{"formula": "orthorhombic Al3Ru2Ti3", "sg": "#25", "xc": "PET-OMat-S (machine-learned potential)", "bulk elastic modulus [GPa]": 143}
{"formula": "α-MnTe", "sg": "#194", "expt.": "ordered moment 5 μB (NiAs type, for Mn)", "xc": "DFT (PBEsol)", "remark": "not the ground state", "Fermi-level density of states [states/eV per atom]": 0.632, "mean carrier speed at the Fermi energy [10⁵ m/s]": 4.106, "spin polarisation in the vicinity of the Fermi level [%]": 3.85, "largest local magnetic moment (spin contribution) [μB]": 3.865}
{"formula": "rhombohedral FeRuBi2O6", "sg": "#146", "xc": "DFT (PBE)", "remark": "doubtful", "DOS near EF (about ±0.2 eV) [states/eV per atom]": 0.647, "spin polarisation in the vicinity of the Fermi level [%]": 44.44}
{"formula": "orthorhombic PtIr7", "sg": "#65", "case": "+2.4% (010) biaxial strain", "xc": "PET-OMAD-S (machine-learned potential)", "ΔE vs. the undeformed cell [meV atom⁻¹]": 30.37, "⟨σ∥⟩ (tension positive) [GPa]": 13.49}
{"formula": "hexagonal VBaGe3O9", "sg": "#188", "xc": "PBE+U", "largest local magnetic moment (spin contribution) [μB]": 1.000}
{"formula": "tetragonal BiAu", "sg": "#129", "case": "constrained to the InBi lattice", "xc": "PBE+D3(BJ)", "DOS near EF (about ±0.4 eV) [states/eV per atom]": 0.724, "highest Γ-point phonon frequency of the simulation cell [cm^-1]": 84.97}
{"formula": "HgTe", "sg": "P3221", "case": "+2% biaxial strain in the (0001) plane, other dimensions held", "expt.": "HgTe (zinc blende, F-43m): highest zone-centre phonon 116 cm⁻¹ (film, 1.5 K, resonant Raman scattering)", "xc": "DFT (PBE)", "remark": "without LO-TO splitting", "highest phonon wavenumber at q = 0 (without LO–TO splitting) [cm^-1]": 172}
{"formula": "SnSi7", "sg": "Amm2", "xc": "HSE06 hybrid DFT", "computed electronic band gap [eV]": 0.7}